Benchmark for orthorhombic SrSnO3 (Pnma)

### Lattice thermal conductivity at 300 K
| source | value | notes |
|---|---|---|
| r2SCAN meta-GGA | 4.9 W/(m K) | calculated |
| Boltzmann equation in r2SCAN | 4.93 W/(m K) | calculated |
| experiment | 4.5 W/(m K) | thermal conductivity, polycrystal, 295 K |

### Static dielectric constant
| source | value | notes |
|---|---|---|
| r2SCAN meta-GGA | 15.9 | calculated |
| experiment | 18 | perovskite, ceramic, 293 K, at 1 MHz |
| experiment | 12 | ceramic |

### Volume
| source | value | notes |
|---|---|---|
| PET-OMat-S (machine-learned potential) | 13.78 Å³/atom | calculated |
| PET-OMat-S+D3(BJ) (machine-learned potential) | 13.51 Å³/atom | calculated |
| r2SCAN0 | 12.96 Å³/atom | calculated |
| MACE-MPA-0 (machine-learned potential) | 13.72 Å³/atom | calculated |
| PET-OMAD-S+D3(BJ) (machine-learned potential) | 12.96 Å³/atom | calculated |
| SevenNet-l3i5 (machine-learned potential) | 13.78 Å³/atom | calculated |
| r2SCAN+D3(BJ)-ATM | 13.17 Å³/atom | calculated |
| r2SCAN meta-GGA | 13.26 Å³/atom | calculated |
| DFT (PBE) | 13.74 Å³/atom | calculated |
| MACE-MPA-0+D3(BJ) (machine-learned potential) | 13.45 Å³/atom | calculated |
| r2SCAN+rVV10 | 13.14 Å³/atom | calculated |
| HSE06 hybrid DFT | 13.19 Å³/atom | calculated |
| PBE+D3 | 13.58 Å³/atom | calculated |
| DFT (PBEsol) | 13.22 Å³/atom | calculated |
| experiment | 13.13 Å³/atom | diffraction |
| experiment | 13.07 Å³/atom | diffraction |

### Density
| source | value | notes |
|---|---|---|
| r2SCANh | 6.43 g/cm³ | calculated |
| DFT (PBEsol) | 6.357 g/cm³ | calculated |
| HSE06 hybrid DFT | 6.41 g/cm³ | calculated |
| DFT (PBE) | 6.127 g/cm³ | calculated |
| r2SCAN+rVV10 | 6.43 g/cm³ | calculated |
| r2SCAN0 | 6.52 g/cm³ | calculated |
| r2SCAN meta-GGA | 6.37 g/cm³ | calculated |
| experiment | 6.56 g/cm³ | orthorhombic, powder, X-ray density |
| experiment | 6.434 g/cm³ | perovskite, from unit-cell volume |

### Band gap
| source | value | notes |
|---|---|---|
| TASK | 3.35 eV | calculated |
| RPBE | 1.98 eV | calculated |
| PBE0 | 3.85 eV | calculated |
| HISS | 4.54 eV | calculated |
| DFT (PBE) | 1.76 eV | calculated |
| r2SCAN meta-GGA | 2.62 eV | calculated |
| AM05 | 2.06 eV | calculated |
| DFT-LDA | 1.62 eV | calculated |
| GW (G₀W₀@r2SCAN) | 3.96 eV | calculated |
| HSE06 hybrid DFT | 3.54 eV | calculated |
| evGW0 | 4.29 eV | calculated |
| PBE+D3 | 1.64 eV | calculated |
| G0W0 with spin-orbit coupling | 4.09 eV | calculated |
| DFT (PBEsol) | 2.02 eV | calculated |
| experiment | 4.06 eV | optical gap, perovskite |
| experiment | 4.1 eV | optical gap, roughly, an indirect gap, at an unstated temperature |
| experiment | 4.0 eV | approximate value |